Simulation summary

| formula | symmetry | system | experiment | functional | remark | result |
|---|---|---|---|---|---|---|
| InGaAsBi | #25 | -2.4% equibiaxial strain in (100) | - | PET-MAD-S 1.6 (machine-learned potential) | - | V/N 29.3 Å3/atom |
| PbGaSnH | P3m1 | - | - | PW91 | doubtful | average DOS within approximately ±0.2 eV of the Fermi level 0.174 states/eV per atom |
| wurtzite AlAs | #186 | in the unit cell of GaAs | unstrained AlAs (zincblende, F-43m): smallest direct gap = 2.95 eV (300 K) | RPBE | - | calculated direct band gap 1.494 eV |
| BaSrTiHfO₆ | #82 | ε_biax = +2% in the (110) plane, all other strains zero | - | DFT-HSE06 | - | calculated energy band gap 3.95 eV |
| PbSiCSn | #25 | +2% axial strain in the [010] direction | - | DFT (LDA) | - | average DOS within approximately ±0.2 eV of the Fermi level 0.284 states/eV per atom; average Fermi velocity 8.522 10⁵ m/s |
| Zn₃SeTe₂ | #156 | - | - | Stillinger-Weber (force field) | - | arithmetic mean of the Voigt and Reuss shear moduli 28.28 GPa; E_Hill 74.71 GPa; single-crystal elastic constant C11 114.6 GPa; single-crystal elastic constant C12 54.22 GPa; single-crystal elastic constant C13 45.33 GPa; single-crystal elastic constant C33 107.5 GPa |
| Hf₂ZrTaSe₈ | #10 | -1% axial strain in the [010] direction | - | DFT (LDA) | doubtful | average DOS within approximately ±0.4 eV of the Fermi level 0.279 states/eV per atom |
| ordered Sn₀.₆₂₅Ge₀.₃₇₅O | #8 | - | - | rev-vdW-DF2 | - | directionally averaged hole effective mass (harmonic mean) 1.681 mₑ |
| ordered MgS₀.₅Te₀.₅ | #115 | - | - | DFT-PBE | - | frequency of the lowest Γ-point optical mode (negative values denote imaginary frequencies) 89.23 cm⁻¹ |
| Zr₂PbO₃ | #187 | - | - | DFT-PBE | - | calculated energy band gap 0.00 eV |
| GeSi₂N₄ | #6 | - | - | DFT-PBEsol | doubtful: it includes the strain energy of another functional's geometry | ΔEf -0.81 eV/atom |
| Li₄MgZnSiGeO₈ | #6 | at 1.5 GPa | - | DFT-PBEsol | - | V/N 10.3 Å3/atom |
| SrMn₂As₂ | #164 | - | ordered moment = 3.6 μB (trigonal CaAl2Si2-type, for Mn, neutron diffraction) | BLYP | - | maximum spin magnetic moment on a single atom 3.922 Bohr magnetons |
| RuRh | #65 | in the unit cell of RuAg | - | DFT-PBEsol | - | avg. NN distance rNN 2.667 Å; ⟨d⟩ from the Rh site to its 10 NNs 2.727 Å |
| HfNbSi₂O₈ | #82 | - | - | SevenNet-0 (machine-learned potential) | without LO-TO splitting | highest Γ-point phonon frequency 797 cm⁻¹ |
| CdZn3S3Se | P3m1 | +4.5% biaxial strain in the (0001) plane | - | DFT-PBEsol | - | frequency of the lowest Γ-point optical mode (negative values denote imaginary frequencies) 41.66 cm⁻¹ |
| Cu₂TlTe₂ | #139 | - | c = 15.21 Å (single crystal, single-crystal X-ray diffraction) | DFT-PBE | - | a 4.031 Å; unit-cell edge length c 15.69 Å; crystallographic density Dx 7.644 g/cc; avg. NN distance rNN 2.834 Å; minimum first-shell distance around Te 2.640 Å; longest Te–neighbour distance in the first coordination sphere 2.640 Å |
| GaAl₂Cl₉ | #164 | - | - | DFT-PBE | - | crystallographic density Dx 2.319 g/cc; avg. NN distance rNN 2.351 Å; a 6.685 Å; unit-cell edge length c 8.190 Å; ⟨d⟩ from the Cl site to its 2 NNs 2.364 Å |
| beta′-ZnAg | - | - | C11 = 101.9 GPa (ultrasonic pulse-echo data of Matsuo 1980), C44 = 54.8 GPa (ultrasonic pulse-echo data of Matsuo 1980) | PET-OMat-S (machine-learned potential) | - | arithmetic mean of the Voigt and Reuss shear moduli 20.40 GPa; E_Hill 56.69 GPa; single-crystal elastic constant C11 89.82 GPa; single-crystal elastic constant C12 83.38 GPa; single-crystal elastic constant C44 53.53 GPa; Poisson's ratio (Hill) 0.390 |
| β-quartz GeO₂ | - | at 3 GPa | GeO2 (P42/mnm) at ambient pressure: volume = 9.23 Å³/atom (diffraction) | DFT (LDA) | - | V/N 15.7 Å3/atom |
| 1T-CrSe₂ | - | +1% axial strain in the [11-20] direction | CrSe2 (1H (trigonal prismatic) monolayer, P63/mmc): band gap = 0.75 eV (monolayer, film, nanostructure, scanning tunneling spectroscopy) | DFT (LDA) | - | calculated energy band gap 0.00 eV |
| BaFe2P2I2 | Immm | +0.5% uniaxial strain along [100] | - | DFT-PBEsol | - | maximum spin magnetic moment on a single atom 1.210 Bohr magnetons; E_strain 0.127 meV atom⁻¹; uniaxial stress (tension positive) 0.254 GPa |
| W₂O₃Te₃ | #65 | - | - | DFT-PBEsol | - | average DOS within approximately ±0.2 eV of the Fermi level 0.436 states/eV per atom |
| TaSiC2 | P63mc | - | - | SevenNet-0 (machine-learned potential) | - | single-crystal elastic constant C44 54.79 GPa; Poisson's ratio (Hill) 0.340; polycrystalline longitudinal sound velocity 6.085 km s⁻¹; polycrystalline shear wave velocity 2.997 km s⁻¹; Debye temperature from elastic constants 434.8 K |
| Cu2InAlO4 | C2/m | +0.5% uniaxial strain along [100] | - | DFT-PBEsol | - | conduction-band effective mass 0.53 mₑ |
| Pt4SiGe3 | I4mm | - | - | DFT-PBE | - | calculated energy band gap 0.00 eV |
| NaAgO | #139 | I-4m2 symmetry prior to optimization | - | WC | - | ΔEf -0.84 eV/atom |
| Sb₄Al₂P₃As₃ | #156 | at 2 GPa | - | PBE+D3(BJ) | - | a 3.814 Å; unit-cell edge length c 24.46 Å; crystallographic density Dx 4.626 g/cc; avg. NN distance rNN 2.514 Å; minimum first-shell distance around Sb 2.604 Å; longest Sb–neighbour distance in the first coordination sphere 2.687 Å |
| rock-salt AgCl | #225 | - | volume = 21.33 Å³/atom (diffraction) | RPBE+D3 | - | V/N 22.3 Å3/atom |
| PtSnV₂Se₈ | #156 | - | - | rev-vdW-DF2 | - | magnetic moment 0.19 μB per atom |
| SrTi₂Si₂ | #164 | - | - | optB86b-vdW | - | average DOS within approximately ±0.2 eV of the Fermi level 0.849 states/eV per atom; DOS spin polarization near EF 45.01 %; maximum spin magnetic moment on a single atom 0.658 Bohr magnetons |
| Zn₂PF | #187 | - | - | DFT (LDA) | without LO-TO splitting | highest Γ-point phonon frequency 402 cm⁻¹ |